Task: estimate the LDA result for GeSO3 in P2_1/m (remark: doubtful: it includes the strain energy of another functional's geometry).
Answer: formation energy -1.41 eV per atom

Q: What does PBEsol give for Ba2ZrTiO6 in I4/mmm?
A: The formation energy is -3.34 eV per atom.

Task: estimate the PBE result for MgZnHfSe4 in C2/m.
Answer: formation energy -0.98 eV per atom

Q: What does vdW-DF-C09 give for Sn7C3Ge4 in R3m?
A: The formation energy is 0.58 eV per atom.

Q: What does r²SCAN+rVV10 give for PbSi4C3Ge2 in P3m1 (remark: doubtful: it includes the strain energy of another functional's geometry)?
A: The formation energy is 0.14 eV per atom.

Q: What does optB88-vdW give for SnHgS2 in P-6m2?
A: The formation energy is -0.20 eV per atom.

Task: estimate the MACE-MPA-0 (machine-learned potential) result for hexagonal WSi2 in P6222.
Answer: formation energy -0.29 eV per atom
In the lab, WSi2 (I4/mmm) shows a formation enthalpy of -91.8 kJ/mol.

Q: What does PBE+U give for Gd3Pt8Sn3 in Pnnm?
A: The formation energy is -0.82 eV per atom.

Task: estimate the AM05 result for Mo2HfCN2 in I4/mmm (remark: doubtful: it includes the strain energy of another functional's geometry).
Answer: formation energy -0.66 eV per atom

Q: What does LDA give for Pt10HgPbSi2 in Pmmm (remark: doubtful: it includes the strain energy of another functional's geometry)?
A: The formation energy is -0.38 eV per atom.

Task: estimate the PET-OMAD-S (machine-learned potential) result for TiWS3Se in P3m1 (remark: doubtful: it includes the strain energy of another functional's geometry).
Answer: formation energy -0.99 eV per atom

Task: estimate the PET-OMat-S+D3(BJ) (machine-learned potential) result for rhombohedral Bi2Se3 in R-3m.
Answer: formation energy -0.39 eV per atom
Measurements on it find a formation enthalpy of -139 kJ/mol (at 298 K, by electromotive force measurements).

Task: estimate the LDA result for InGa2N2Bi in P3m1.
Answer: formation energy -0.16 eV per atom

Task: estimate the PBEsol result for InGaAl2N4 in Pm.
Answer: formation energy -0.82 eV per atom

Q: What does LDA give for Pd2NiAg2Cu7 in Pmm2?
A: The formation energy is 0.01 eV per atom.

Q: What does PBEsol give for LaGeSn in I-4m2 (remark: doubtful: it includes the strain energy of another functional's geometry)?
A: The formation energy is -0.62 eV per atom.

Task: estimate the r²SCAN+D4 result for TeI2 in P42/mnm.
Answer: formation energy -0.22 eV per atom

Q: What does TPSS give for SnWO5 in Pm (remark: doubtful: it includes the strain energy of another functional's geometry)?
A: The formation energy is -1.74 eV per atom.

Task: estimate the SevenNet-0 (machine-learned potential) result for ThCu2H2 in P6/mmm.
Answer: formation energy -0.30 eV per atom

Q: What does PBE+U give for Cs2Cu3FeO4 in Ibam?
A: The formation energy is -1.00 eV per atom.

Task: estimate the LAK result for breithauptite (NiSb) (initial structure: P63/mmc) (remark: doubtful: it includes the strain energy of another functional's geometry).
Answer: formation energy -0.14 eV per atom
Experiment gives it a formation enthalpy of -66 kJ/mol (hexagonal, 298 K).

Task: estimate the PBE result for ordered AgCl0.75Br0.25 in P4/mmm (remark: doubtful: it includes the strain energy of another functional's geometry).
Answer: formation energy -0.29 eV per atom

Task: estimate the SevenNet-l3i5 (machine-learned potential) result for ScGaAl2O6 in R3 (R3 site ordering, fraction of unlike pairs = 38%).
Answer: formation energy -2.81 eV per atom

Task: estimate the SevenNet-0 (machine-learned potential) result for HfTa2Nb2Si5 in R3m (remark: doubtful: it relaxed to a cell whose proportions differ from the given one's by over 8%).
Answer: formation energy -0.42 eV per atom

Q: What does PBE give for TiSiC2 in P3m1?
A: The formation energy is -0.16 eV per atom.

Task: estimate the RPBE result for CaNiPCl in I-4m2.
Answer: formation energy -0.70 eV per atom

Task: estimate the LDA result for ScB3N4 in P3m1 (remark: doubtful: it includes the strain energy of another functional's geometry).
Answer: formation energy -1.11 eV per atom

Task: estimate the PBEsol result for TlInV2O6 in R-3 (R-3 order with 100% unlike pairs).
Answer: formation energy -1.61 eV per atom

Q: What does PBE give for HfTi4Fe24 in I-43m?
A: The formation energy is -0.10 eV per atom.

Task: estimate the PET-OMat-S (machine-learned potential) result for CdZnSeTe in Pmm2.
Answer: formation energy -0.54 eV per atom

Q: What does PBE+U give for Cs4CuVF8 in I4/mcm?
A: The formation energy is -2.77 eV per atom.

Task: estimate the revPBE+SOC result for Ge11Sn in P3m1 (remark: doubtful: it includes the strain energy of another functional's geometry).
Answer: formation energy 0.04 eV per atom